First-principles data

compound; space group; case; theory; remark; result; experiment
ilmenite NaSbO3; R-3, #148; -; GGA-PBE; -; "unit-cell parameter a 5.385 Å; lattice constant c 16.26 Å; mass density 4.703 g/cm3; average nearest-neighbor distance 2.081 Å; minimum interatomic distance 2.015 Å"; a = 5.301, c = 15.932 Å (X-ray diffraction), density = 4.8 g/cm³ (powder, commercial grade, about 95% pure)
(11-20) Ta2W2CN3 surface; P3m1, #156; 5.8 Å thick film; GGA-PBEsol; -; "average nearest-neighbor distance 2.080 Å; film thickness t from the outermost nuclear positions 4.256 Å; minimum interatomic distance 2.020 Å"; -
BN; P-6m2, #187; -; PET-OMat-S (machine-learned potential); doubtful: it includes the strain energy of another functional's geometry; heat of formation -1.32 eV atom⁻¹; BN (hexagonal, P63/mmc): formation enthalpy = -252.5 kJ/mol (298 K)
(11-20) TaSiC2 surface; P63mc, #186; 8.1 Å thick film; GGA-PBE; -; electronic density of states near the Fermi level (within about 0.2 eV) 0.223 states/eV per atom; -
VNbS4; Pm; -; PBE+D3(BJ); -; "electronic density of states near the Fermi level (within about 0.2 eV) 0.608 states/eV per atom; spin polarisation near the Fermi level -35.12 %; largest single-site spin moment (m_max) 0.844 Bohr magnetons"; -
hafnium vanadium nitride (HfVN2); P-6m2, #187; (11-20) facet, 4.5 Å thick film; GGA-PBEsol; -; electronic density of states near the Fermi level (within about 0.2 eV) 0.781 states/eV per atom; -
rubidium iron molybdenum oxide (RbFeMo2O8); P-3m1, #164; (10-10) facet, 14.6 Å thick film; PBEsol+U; doubtful; E_vac − E_VBM 5.24 eV; -
Ge3N4; I-43d; neutral N vacancy, 28-atom cell; GGA-PBE; doubtful; total magnetic moment per cell 0.926 Bohr magnetons; -
(010) GeSi2N4 surface; P21/m, #11; 4.4 Å thick film; r2SCAN meta-GGA; -; E_vac − E_VBM 6.10 eV; -
thallium gallium aluminum phosphide (TlGaAlP3); Imm2, #44; (010) facet, 6.0 Å thick film; r2SCAN+D3(BJ); -; conduction band minimum below the vacuum level 4.76 eV; -
Si3Ge2Sn; P3m1, #156; -; RPBE; doubtful: it includes the strain energy of another functional's geometry; heat of formation 0.12 eV atom⁻¹; -
(010) Ti2CN surface; Pmmn, #59; 4.2 Å thick film; GGA-PBEsol; -; calculated band gap Eg 0.00 eV; -
NbWS2Se2; P3m1, #156; Cl substituting for Se (Cl_Se) (next to 3 Nb), dopant: Cl, 12.5%; PBE+D3(BJ); -; "unit-cell parameter a 3.273 Å; lattice constant c 12.39 Å; average distance from the impurity site to the 3 nearest atoms 2.539 Å; relative change in volume per atom -0.461 %"; -
Y2ScInN4; R3m; C substituting for N (next to 3 In and 3 Y), 6.25% C; GGA-PBE; doubtful; "total magnetic moment per cell 0.000 Bohr magnetons; largest single-site spin moment (m_max) 0.000 Bohr magnetons"; -
CoNi3Si4; Pmn21; Ag substituting for Ni (next to 4 Ni and 6 Si), 16.7% Ag; GGA-PBEsol; -; electronic density of states near the Fermi level (within about 0.4 eV) 0.280 states/eV per atom; -
zirconium platinum silicide (ZrPtSi2); Pmn21, #31; (010) facet, 11.5 Å thick film; GGA-PBEsol; -; surface formation energy 2.05 J m-2; -